Simulation summary

Compound, Space group, Method, Volume [Å³ per atom], expt.
Ca3WO6, "R-3, #148", r2SCAN, 13.8, Ca3WO6 (P21/c): volume = 12.91 Å³/atom (diffraction)